Task: estimate the DFT-PBEsol result for a neutral vanadium antisite on the Nb site in trigonal NbVC (P3m1, No. 156) (supercell of 27 atoms).
Answer: density of states within about 0.4 eV of the Fermi level 0.635 states/eV per atom

Q: What does DFT-PBE give for trigonal tin(IV) oxide (0001) (P3221, No. 154) (film thickness 12.8 Å)?
A: The mean distance to the nearest neighbour is 1.979 Å, the distance between the film's outermost nuclei is 9.825 Å and the shortest distance between two atoms is 1.942 Å.

Task: estimate the DFT-PBE result for the (100) surface of CaBe2Ge2 (P4/nmm) (8.1 Å film).
Answer: surface energy 0.88 J/m2

Task: estimate the DFT-PBEsol result for hexagonal Mo3CrN4 (P-6m2, No. 187).
Answer: lowest optical phonon at the zone centre (negative if imaginary) 114.6 cm⁻¹

Q: What does MACE-MPA-0+D3(BJ) (machine-learned potential) give for cubic BaSrZrPbO6 (F-43m, No. 216)?
A: The formation energy is -2.68 eV/atom.

Task: estimate the SevenNet-0 (machine-learned potential) result for the (11-20) surface of InGa3P4 (P3m1) (7.9 Å film).
Answer: surface energy 0.55 J/m2

Q: What does PW91 give for orthorhombic Sr3CaZn2N4 (Amm2, No. 38) (remark: doubtful: it includes the strain energy of another functional's geometry)?
A: The formation energy is -0.60 eV/atom.

Experiment gives CaPtGa (Pnma) a volume of 20.14 Å³/atom (diffraction).
Q: What does PET-OMAD-S (machine-learned potential) give for orthorhombic CaPtGa (Pnma, No. 62)?
A: The volume is 19.4 Å³/atom.

Task: estimate the DFT-r2SCAN result for HfTi2SnO8 (P3m1) (remark: doubtful).
Answer: mean electron effective mass 4.83 m_e

Q: What does DFT-PBEsol give for a (001)-cut slab of ZrNi (≈8 Å thick, Ni → Al substitution at the outermost Ni sites)?
A: The density of states within about 0.2 eV of the Fermi level is 0.973 states/eV per atom.

Task: estimate the DFT-PBE result for a (11-20)-cut slab of MgAl (≈9-Å-thick layer, film plane {110} in the underlying cubic frame).
Answer: lattice constant a 5.137 Å, lattice constant b 5.300 Å, mean distance to the nearest neighbour 2.883 Å and height between the outermost atoms 7.678 Å

Task: estimate the DFT-PBE result for orthorhombic Ag2CuAl2 (Immm, No. 71).
Answer: elastic Debye temperature 312.4 K

Q: What does DFT-r2SCAN give for rhombohedral In3GaN4 (11-20) (R3m, No. 160) (film thickness 8.6 Å) (remark: doubtful: it includes the strain energy of another functional's geometry)?
A: The surface energy is 1.46 J/m2.

Task: estimate the DFT-PBEsol result for tetragonal ZrTiN2 (110) (P4/mmm, No. 123) (film thickness 4.5 Å).
Answer: surface energy 1.65 J/m2

Q: What does DFT-PBE give for cubic potassium iodide (001) (Fm-3m, No. 225) (film thickness 7.2 Å)?
A: The mean distance to the nearest neighbour is 3.540 Å, the distance between the film's outermost nuclei is 3.716 Å and the shortest distance between two atoms is 3.540 Å.

Q: What does revTPSS give for rhombohedral Al4P2AsSb (11-20) (R3m, No. 160) (film thickness 10.1 Å)?
A: The ionization energy is 5.02 eV.